Computed values

1. yttrium oxide (Y2O3) (space group P-421c, no. 114), (001) face, 11.7 Å thick: optB88-vdW theoretical smallest direct gap 2.846 eV; vs lab value: bulk Y2O3 (Ia-3): band gap = 5.5 eV
2. Ge3SSeTe(11-20) surface (space group P3m1, no. 156), 7.9 Å thick: PBE (remark: doubtful: the cells may differ in a second way, such as a distortion that only some of them made, so their differences needn't come from the stated change) theoretical smallest direct gap 0.821 eV
3. MgZnO2 (space group P4/mmm), (110) surface, 4.2 Å film: revPBE theoretical smallest direct gap 2.598 eV; vs lab value: MgZnO2 (alloy, P63mc): band gap = 4.5 eV (film)
4. zirconium diselenide (ZrSe2) (space group Pca21, no. 29), (100) face, 13.3 Å thick: PBEsol theoretical smallest direct gap 0.957 eV; vs lab value: bulk ZrSe2 (P-3m1): smallest direct gap = 1.61 eV
5. Cs3HF2 (space group Immm, no. 71): HSE06@PBE theoretical smallest direct gap 4.462 eV
6. GaBP2(11-20) surface (space group P3m1, no. 156), 8.8 Å thick: PBE theoretical smallest direct gap 1.070 eV
7. geikielite (magnesium titanate), (11-20) face, 5.1 Å thick: LDA+U theoretical smallest direct gap 3.473 eV; vs lab value: bulk MgTiO3 (geikielite, R-3): band gap = 3.7 eV
8. tungstenite (tungsten disulfide) (space group P63/mmc, no. 194), ultrathin sheet, N = 4 layers: PBE0@PBE theoretical smallest direct gap 2.982 eV; vs lab value: WS2 (P63/mmc): smallest direct gap = 1.97 eV (roughly, as the A exciton's energy, at an unstated temperature, by spectroscopic ellipsometry, on exfoliated multilayer flakes)
9. tungsten sulfoselenide (WSeS) (space group C2/m, no. 12), ultrathin sheet, N = 4 layers: r²SCAN+D3(BJ) theoretical smallest direct gap 1.642 eV; vs lab value: WSeS (alloy, P63/mmc): optical gap = 1.77 eV (1 layer, micro-photoluminescence peak)
10. ordered Ge0.25Si0.75 (space group R3m, no. 160): r²SCAN theoretical smallest direct gap 1.447 eV
11. Y2HfSiO7(010) surface (space group Cm, no. 8), 9.2 Å thick: HSE06@PBE theoretical smallest direct gap 5.593 eV
12. ordered Mg0.5Cd0.25Zn0.25O (space group P4mm, no. 99): PBE0@PBE theoretical smallest direct gap 4.381 eV
13. indium monotelluride (InTe) (space group R3m, no. 160), ultrathin sheet, N = 2 layers: PBE+D3(BJ) theoretical smallest direct gap 1.035 eV; vs lab value: InTe (P63/mmc): band gap = 2.1 eV (film, 1 layer, scanning tunnelling spectroscopy)
14. Al3BiAsSb(11-20) surface (space group P3m1, no. 156), 8.6 Å thick: PBEsol theoretical smallest direct gap 0.956 eV
15. ordered Mg0.5Cd0.5Te(110) surface (space group I-42d, no. 122), 9.1 Å thick: LDA theoretical smallest direct gap 1.890 eV
16. NaLiSiH6 (space group F-43m), (110) surface, 7.5 Å film: rSCAN theoretical smallest direct gap 2.120 eV